## rock-salt strontium telluride (Fm-3m, cubic)
B3LYP results
second-order elastic constant C33: 70.2 GPa
second-order elastic constant C44: 16.6 GPa
second-order elastic constant C66: 16.6 GPa

## dimorphite (tetraarsenic trisulfide)
HSEsol results
second-order elastic constant C33: 7.9 GPa
second-order elastic constant C44: 4.4 GPa
second-order elastic constant C66: 3.3 GPa

## Mn7SiO12 (I41/acd, tetragonal)
r2SCAN0 results
second-order elastic constant C33: 350 GPa
second-order elastic constant C44: 87.1 GPa
second-order elastic constant C66: 64.6 GPa

## wulfenite (lead molybdate) (I41/a, tetragonal)
revTPSS results
second-order elastic constant C33: 92.3 GPa
second-order elastic constant C44: 25.0 GPa
second-order elastic constant C66: 38.0 GPa
measured: C33 = 92 GPa (wulfenite, 298 K), C44 = 26.7 GPa (experiment of Coquin 1971), C66 = 33.7 GPa (single crystal)